Compound & Symmetry & Case & experiment & Functional & Result \\
\hline
tetragonal scandium niobate (ScNbO$_4$) & I4$_1$md, No. 109 & - & ScNbO4 (monoclinic wolframite-type, P2/c): band gap = 4.8 eV (powder, UV-vis diffuse reflectance) & DFT-HSE06 & theoretical minimum direct energy gap 4.36 eV \\
NaSb & P21/c & - & band gap = 0.8 eV (monoclinic, approximate) & DFT-HSE06 & theoretical E$_{gap}$ 0.90 eV \\
orthorhombic K$_2$MnCl$_5$ & Pnma, No. 62 & - & - & r2SCAN+U & net magnetization 0.00 μB per atom \\
tetragonal BaInO$_2$F & P4/mmm, No. 123 & - & - & DFT-r2SCAN & net magnetization 0.00 μB per atom \\
tetragonal CsMnO$_2$ & I-42d, No. 122 & transition: Curie & - & PBE linear response & paramagnetic Curie temperature θ$_p$ from linear-response theory -258 K \\
orthorhombic Cr$_2$OBr$_2$ & Fddd, No. 70 & - & - & r2SCAN+rVV10 & net magnetization 0.00 μB per atom \\
GdIr2 & Fd-3m & - & saturation moment per atom = 2.3 μB (MgCu2 type, 0 K) & DFT-r2SCAN & largest atom-resolved magnetic moment 7.11 μB; magnetisation μ$_{0M}$ 1.51 T; modulus of the electron spin polarization P(E$_F$) 17 %; E(lowest non-FM order) − E(FM) 18 meV per magnetic atom \\
FeRh3O6 & R3 & - & - & r2SCAN+U & net magnetization 0.00 μB per atom \\
monoclinic Y$_2$Rh$_3$Si$_5$ & C2/c, No. 15 & - & - & DFT-r2SCAN & crystallographic density D$_x$ 6.40 g/cm³; energy relative to the most stable decomposition products -28 meV per atom; cohesive energy (E$_{coh}$) 5.82 eV/atom; DOS(E$_F$) 0.38 per eV per atom \\
Ba2MnPt3 & P63/mmc & - & - & r2SCAN+rVV10 & formation energy -0.68 eV/atom \\
NaTiH4 & P4/mmm & - & - & DFT-r2SCAN & crystallographic density D$_x$ 2.32 g/cm³; energy relative to the most stable decomposition products 103 meV per atom; cohesive energy (E$_{coh}$) 2.78 eV/atom; DOS(E$_F$) 0.08 per eV per atom \\
orthorhombic La2NTeF & Cmme & - & - & r2SCANh & mean atomic volume 23.3 Å³/atom \\
tetragonal SrZnAl$_2$Si & I4mm, No. 107 & - & - & DFT-PBE & net magnetization 0.00 μB per atom \\
manganese aluminate spinel & - & start: r²SCAN & - & spin-polarised G0W0@r2SCAN (with PBEsol+U's spin-orbit coupling added) & fundamental gap from one-shot GW on top of r2SCAN with SOC included 5.31 eV; splitting between majority- and minority-spin CBMs in r²SCAN-based G0W0 with spin-orbit interaction 0.00 eV; energy of the lowest unoccupied d level above the conduction band minimum (G0W0 on r2SCAN, with SOC) 1.62 eV \\
Rb2HgCrF4 & I4/mmm & - & - & r2SCAN+U & net magnetization 0.00 μB per atom \\
rhombohedral Ba$_2$PH & R-3m, No. 166 & - & - & DFT-r2SCAN & clamped-ion permittivity ε$_∞$ computed with the r2SCAN functional 6.44 \\
B-vanadium pentoxide & C2/c, No. 15 & - & V2O5 (Pmmn): formation enthalpy = -373 kcal/mol (298 K) & r2SCAN+U & formation energy -2.25 eV/atom \\
orthorhombic Li$_2$(N$_3$)Br & Ibam, No. 72 & - & - & DFT-PBE & crystallographic density D$_x$ 2.10 g/cm³; energy relative to the most stable decomposition products 26 meV per atom; cohesive energy (E$_{coh}$) 4.00 eV/atom \\
orthorhombic cadmium metaborate (CdB$_2$O$_4$) & Ama2, No. 40 & - & - & DFT-r2SCAN & mean atomic volume 8.8 Å³/atom \\
tetragonal SrMnSi & P4/nmm, No. 129 & - & - & DFT-PBE & spontaneous magnetization μ_0M_s in GGA-PBE 0.00 T \\
orthorhombic Na$_4$Ca$_4$La$_2$O$_9$ & Cmmm, No. 65 & ion: Na, by: vacancy, directions: 1 & - & r2SCAN (on a learned potential's structures, which DFT didn't relax again where its forces were small, with any size correction from that potential's own relaxations) & Na vacancy migration barrier 0.77 eV \\
orthorhombic MnReBr$_6$ & Imm2, No. 44 & - & - & r2SCAN+U+rVV10 & theoretical E$_{gap}$ 1.16 eV \\
monoclinic Na$_3$Nb$_3$O$_6$(BO$_3$)$_2$ & Cc, No. 9 & gap: G0W0, wavelength: 589, thickness: 500 & - & G0W0@r2SCAN & theoretical G0W0 band gap to which the spectrum is shifted 5.14 eV \\
monoclinic Ca$_2$AlSbO$_6$ & P2$_1$/c, No. 14 & - & - & DFT-HSE06 & theoretical minimum direct energy gap 5.24 eV \\